tetragonal Pt$_4$Co$_5$ (space group #139) by DFT-LDA -> density of states within about 0.2 eV of the Fermi level 1.075 states/eV per atom, spin polarisation near the Fermi level -55.24 %, largest spin moment on one atom 1.876 μB
KYbBr3 (space group Pm-3m) by DFT (PBEsol) -> lowest optical phonon at the zone centre (negative if imaginary) -41.68 cm⁻¹, mean electronic relative permittivity 3.025, long-wavelength refractive index (mean over directions) 1.739, birefringence (extraordinary less ordinary index) 0.000
YTi2Ge4 (space group Immm), on the lattice of YSc2Ge4 by HSE06 hybrid DFT -> calculated band gap 0.00 eV
monoclinic SnSr$_2$O$_4$ (space group #14) by HSE06 hybrid DFT -> volume 16.6 Å³ per atom
UNi5 (space group F-43m), +3% biaxial strain in the (001) plane by GAM -> energy relative to the unstrained cell 15.57 meV/atom, mean in-plane stress, positive in tension 6.517 GPa
orthorhombic AlMnGe (space group #59), AFM ↑↑↓↓ by DFT-LDA -> volume 14.2 Å³ per atom; vs observed: AlMnGe (P4/nmm): volume 15.15 Å³/atom (diffraction)
orthorhombic Ni$_3$Co$_5$ (space group #65), uniaxial strain ∥ [100]: +2.25% by PET-OMat-S (machine-learned potential) -> volume 10.9 Å³ per atom
monoclinic Ba$_2$Zn$_2$PBiO (space group #8) by r2SCAN meta-GGA -> volume 24.5 Å³ per atom
AuGaSe2 (space group Ibam) by SCAN -> electron effective mass 0.16 electron masses
C14 Laves phase Co$_2$Ta, (0001) in-plane biaxial strain of -1% by EAM (force field) -> energy relative to the unstrained cell 2.451 meV/atom, mean in-plane stress, positive in tension -3.113 GPa
FeSn2 (space group Fddd), no spin by DFT (PBEsol) -> lattice constant a 5.217 Å, lattice constant b 9.529 Å, lattice constant c 17.24 Å, density 9.091 g/cm³, mean distance to the nearest neighbour 2.641 Å
Ca2ZnAsSb (space group Cmc21) by r2SCAN meta-GGA -> formation energy -1.06 eV per atom